| formula | space group | case | theory | result | experimental value |
|---|---|---|---|---|---|
| ordered PbS0.5Se0.5 | Pmm2 | - | PBEsol | volume 27.1 Å³/atom | - |
| ordered Sn0.3Ge0.1Si0.6 | R3m | - | PBE | volume 25.5 Å³/atom | - |
| antifluorite Mg2Ge | Fm-3m | - | r2SCAN | bulk modulus 57 GPa | bulk modulus 54.6 GPa (Voigt average from measured stiffnesses) |
| ordered Hf0.5Ti0.5Cl4 | P2 | +3% uniaxial deformation along [001] | PBE+D3(BJ) | lowest optical phonon at the zone centre (negative if imaginary) 35.13 cm⁻¹; mean electronic relative permittivity 3.484 | - |
| ordered Mg0.625Zn0.375Se0.75Te0.25 | P1 | P1 chemical order, 50% hetero-pairs | LDA | density 4.263 g/cm³; mean distance to the nearest neighbour 2.495 Å; lattice constant a 7.931 Å; lattice constant b 7.954 Å; lattice constant c 8.347 Å | - |
| ordered In0.5Ga0.25Al0.25P | Cm | - | mBJ | theoretical band gap 2.10 eV | In0.5Ga0.25Al0.25P (alloy, F-43m): band gap 2.25 eV (disordered alloy, at direct-indirect crossover composition) |
| Ba3Zr2SnO9 | P4/mmm | at 4 GPa | revPBE | hole mass (harmonic mean over directions) 1.221 m_e | - |
| ZnSiO3 (zinc metasilicate) | C2/m | +3% uniaxial deformation along [010] | MACE-MPA-0 (machine-learned potential) | volume 10.1 Å³/atom | unstrained ZnSiO3 (C2/c): volume 11.05 Å³/atom (diffraction) |